Calculated properties

At the r2SCAN+D3(BJ) level, WZrS4 (P-3m1) shows a calculated band gap of 0.00 eV.

According to RPBE, HgMgSeTe (R3m) has a lowest ω_opt(Γ) (< 0 if imaginary) of 22.21 cm^-1.

According to r²SCAN, Th3Al2 intermetallic (P4/mbm) ((001) biaxial strain, ε = +1.5%) has a lowest ω_opt(Γ) (< 0 if imaginary) of 42.36 cm^-1.

At the GGA-PBE level, GeSiO4 (C2221) (-1% uniaxial strain along [001]) shows a volume of 15.2 A^3/atom.

At the GW (G₀W₀@LDA) level, strontium zirconate (SrZrO3) (P4mm) (5 GPa) shows a calculated lowest direct bandgap of 5.680 eV.

According to GGA-PBE, an atomically thin sheet of vanadium molybdenum selenide (VMoSe4) has a density of states N(E) averaged over approximately EF ± 0.2 eV of 0.483 states/eV per atom, an electron spin polarization in an energy window around EF of -20.71 % and a maximum site-projected spin moment of 0.624 μ_B.

According to LDA, wurtzite SiGe has a volume of 20.6 A^3/atom.

At the HSE06@PBE level, an atomically thin sheet of tin monosulfide (SnS) shows a conduction band minimum below the vacuum level of 2.87 eV.

According to GGA-PBEsol, lanthanum scandium aluminum oxide (La2ScAlO6) (R-3) (cell parameters taken from Y2ScAlO6) has a lowest ω_opt(Γ) (< 0 if imaginary) of 32.67 cm^-1, a direction-averaged optical dielectric constant of 5.019, an orientationally averaged refractive index in the long-wavelength limit of 2.240 and a birefringence (ne − no) of -0.068.

At the r²SCAN level, an atomically thin sheet of yttrium zirconium chloride (YZrCl2) (+3.6% in-plane biaxial strain) shows a density of states N(E) averaged over approximately EF ± 0.2 eV of 0.742 states/eV per atom, an E_strain of 23.21 meV per atom and an avg. in-plane σ2D (tension > 0) of 3.490 N/m.

According to GGA-PBEsol, Gd2SiMoO8 (I-4) ((001) biaxial strain, ε = -0.75%) has a cell parameter a of 5.027 angstrom, a c-axis length of 11.14 angstrom, a ρ_calc of 6.686 g/cm³, an average distance from each atom to its closest neighbor of 1.823 angstrom, a shortest center-to-vertex distance in the O coordination polyhedron of 1.669 angstrom and a distance from O to its farthest first-shell neighbor of 1.778 angstrom.

At the GGA-PBEsol level, Zn2SSe (P-4m2) (remark: without LO-TO splitting) shows an ω_max(Γ) of 286 cm^-1.

According to GGA-PBEsol, trigonal tellurium (P3_121) has a volume of 31.7 A^3/atom. As measured, it has a volume of 33.99 Å³/atom (diffraction).

At the GGA-PBE level, SnSiO4 (I4_1md) shows a calculated band gap of 2.11 eV.

According to MACE-MPA-0 (machine-learned potential), Sc2GeSnO6 (R3) (remark: without LO-TO splitting) has an ω_max(Γ) of 593 cm^-1.

According to GGA-PBEsol, CaMg4Y (P-6m2) (-0.8% biaxial strain in the (0001) plane) has a lattice strain perpendicular to the (0001) planes of 0.467 %.

According to PET-MAD-S 1.6 (machine-learned potential), CsPbCl2I (Pmmm) has an E_f of -1.60 eV per atom.

At the PBEsol+SOC level, half-Heusler NiMnSb shows a magnetic moment of 1.33 μ_B/atom. Experimentally, it has a saturation moment per atom of 1.283 μB.

At the SevenNet-0 (machine-learned potential) level, calcium zinc oxide (CaZn5O6) (R3) shows an E_f of -1.69 eV per atom.

At the GGA-PBE level, barium aluminum niobate (Ba2AlNbO6) (P4/mmm) shows a Voigt–Reuss–Hill shear modulus of 99.93 GPa, a polycrystalline Young's modulus (Hill) of 246.0 GPa, a C11 of 288.9 GPa, a C12 of 100.9 GPa and a C13 of 100.0 GPa.

According to GGA-PBEsol, Rb2VCS (P-6m2) has a volume of 23.3 A^3/atom.

According to GW (G₀W₀@PBE), potassium magnesium antimonide (KMgSb) (P4/nmm) has a calculated lowest direct bandgap of 1.960 eV.

At the GGA-PBE level, Ba4PdO6 (R-3c) shows a volume of 17.8 A^3/atom.

According to vdW-DF-C09, 21R-SiC (R3m) (+1.6% biaxial strain in the (0001) plane) has a calculated lowest direct bandgap of 2.879 eV. Experimentally, unstrained SiC (cubic, F-43m) has a smallest direct gap of 6.0 eV (300 K).

At the GGA-PBE level, Zn4SnGeSi2N8 (P1) shows a cell parameter a of 5.232 angstrom, a unit-cell parameter b of 5.481 angstrom, a c-axis length of 6.500 angstrom, a ρ_calc of 5.534 g/cm³, an average distance from each atom to its closest neighbor of 1.869 angstrom and a shortest center-to-vertex distance in the Sn coordination polyhedron of 2.035 angstrom.

At the GGA-PBEsol level, magnesium phosphide (Mg3P2) (P-3m1) shows a C13 of 33.31 GPa, a C33 of 103.9 GPa, a C44 of 33.07 GPa, a Poisson's ratio νH in the Hill approximation of 0.297, a speed of sound (longitudinal, polycrystalline) of 6.697 km s⁻¹ and a speed of sound (shear waves, polycrystal) of 3.596 km s⁻¹.

At the r2SCAN+D3(BJ) level, indium gallium aluminum oxide (InGa2AlO6) (Cm) ((100) biaxial strain, ε = +1.5%) shows a calculated band gap of 2.63 eV.

At the MACE-MPA-0 (machine-learned potential) level, RuNiIrAl2 intermetallic (I4mm) (remark: doubtful: it relaxed to a cell whose proportions differ from the given one's by over 8%) shows a volume of 13.4 A^3/atom.

At the PBE+D3 level, MgCdZn2O4 (Pm) (+1% uniaxial strain along [001]) shows a direction-averaged hole mass mh (harmonic mean) of 0.535 m0.

According to SevenNet-0+D3(BJ) (machine-learned potential), Sn2HfGeSi2N8 (Cm) (uniaxially strained by -1.6% along [001]) has an E_strain of 2.614 meV per atom and a uniaxial normal stress (compression negative) of -4.795 GPa.

According to GFN1-xTB (tight binding), MnP-type nickel monosilicide (uniaxially strained by +0.5% along [010]) (remark: doubtful: it relaxed to a cell whose proportions differ from the given one's by over 8%) has an E_strain of 0.133 meV per atom and a uniaxial normal stress (compression negative) of 0.237 GPa.

At the GGA-PBEsol level, SiGe3O8 (Immm) (4.5 GPa) shows a distance from O to its farthest first-shell neighbor of 1.905 angstrom and a volume change of -1.784 %.